Calculations on monoclinic Zr2Ni7 [C2/m] with r²SCAN yield a unit-cell edge length a of 4.649 angstrom, a lattice parameter b of 8.155 angstrom, a lattice constant c of 6.239 angstrom, a density of 8.665 g/cc, an average nearest-neighbor distance ⟨dNN⟩ of 2.443 angstrom and an interaxial angle β in the conventional cell of 106.0 °. Experimentally, it has a = 4.698 Å (experimental cell quoted from ICSD 2778, on the paper's own axes).
Calculations on orthorhombic Li2SiSe2S [Cmc2_1] with PBEsol yield a unit-cell edge length a of 12.32 angstrom, a lattice parameter b of 7.025 angstrom, a lattice constant c of 5.931 angstrom, a density of 3.001 g/cc, an average nearest-neighbor distance ⟨dNN⟩ of 2.303 angstrom and an average bond length from S to its 4 closest atoms of 2.351 angstrom.